Simulation summary

cubic Cs2KZrCl6 (space group Fm-3m) | r2SCAN+rVV10 | saturation magnetisation μ_0M_s 0.036 T
tetragonal Co2TiGa (space group P4/mmm) | r²SCAN | saturation magnetisation μ_0M_s 0.24 T | spin polarization P at the Fermi energy 96 %; vs experiment: Co2TiGa (Fm-3m): saturation moment per atom 0.1875 μB
monoclinic CsKVCl6 (space group Cm) | r2SCAN+U+rVV10 | saturation magnetisation μ_0M_s 0.048 T
monoclinic KCuNiSe3 (space group P2_1/m) | r²SCAN | saturation magnetisation μ_0M_s 0.020 T | spin polarization P at the Fermi energy 68 %
monoclinic Sr4Ca4CuCo7O24 (space group Cm) | r2SCAN+U | saturation magnetisation μ_0M_s 0.50 T | spin polarization P at the Fermi energy 21 %
tetragonal La3PN5 (space group I4/mcm) | r²SCAN | saturation magnetisation μ_0M_s 0.088 T | spin polarization P at the Fermi energy -82 %
rhombohedral Li3Tl3VCl8 (space group R-3m) | r2SCAN+U+rVV10 | saturation magnetisation μ_0M_s 0.098 T
tetragonal Ba2NiPt4Sn3 (space group P-4m2) | r²SCAN | saturation magnetisation μ_0M_s 0.054 T | spin polarization P at the Fermi energy -8 %